DFT results

Al₆NbTi in Cmme, P = 8 GPa by rev-vdW-DF2 → reflectance R at λ = 589 nm 51.64 %, imaginary part of the refractive index at 589 nm 2.672, real refractive index (193 nm) 1.186, imaginary part of the refractive index at 193 nm 3.318
ZrTiTe4 in P2/m, +2% uniaxial strain along [001], other dimensions held by rev-vdW-DF2 → density of states N(E) averaged over approximately EF ± 0.2 eV 0.375 states/eV per atom, energy relative to the unstrained structure 2.649 meV atom⁻¹, σ (uniaxial, tension positive) 1.564 GPa
FeMg6Ge2 in P-62m by DFT (PBEsol) → bulk elastic modulus 56 GPa
WMoBa₂O₈ in I-4 by TPSS (remark: doubtful) → directionally averaged hole effective mass (harmonic mean) 3.340 m₀
Al₈Co in I4/mmm by HSE06 hybrid DFT → mean atomic volume 15.0 Å³ per atom
NbCrBa₂O₆ in Fm-3m, -1.6% uniaxial strain parallel to [111] by DFT (PBEsol) (remark: not the ground state) → average electron effective mass 0.56 m₀
Pt₇Nb₆ in R-3m by r²SCAN+rVV10 → formation energy from the elements -0.50 eV per atom
ZnTe in P-3m1 by rev-vdW-DF2 → a-axis lattice constant 4.296 Å, lattice parameter c 7.140 Å, ρ 5.615 g/cc, ⟨dNN⟩ 2.668 Å [expt.: ZnTe (F-43m): density 5.636 g/cm³ (300 K)]
SnCa₂Se₄ in Cmmm by GW (G0W0@r²SCAN) → absorption edge at α = 10 μm⁻¹ 3.003 eV, reflectance R at λ = 589 nm 19.83 %, real refractive index (589 nm) 2.595, imaginary part of the refractive index at 589 nm 0.152, real refractive index (193 nm) 2.612, imaginary part of the refractive index at 193 nm 1.927
ZrPt₃TeSe₇ in P3m1, P = 0.5 GPa by HSE06+D3(BJ) → density of states N(E) averaged over approximately EF ± 0.4 eV 0.147 states/eV per atom
rock-salt GaN in Fm-3m, biaxial ε∥ = +0.75%, (110) plane by DD-RSH-CAM → computed band-gap energy 2.28 eV [expt.: unstrained GaN (P63mc): band gap 3.34 eV]
C in Cmcm by r2SCAN meta-GGA → ρ 3.247 g/cc, ⟨dNN⟩ 1.525 Å, a-axis lattice constant 2.509 Å, unit-cell parameter b 7.040 Å, lattice parameter c 8.346 Å, minimum pair distance r_min around C sites 1.518 Å [expt.: C (phase not stated): density 3.5 g/cm³ (293 K, higher of two allotrope values)]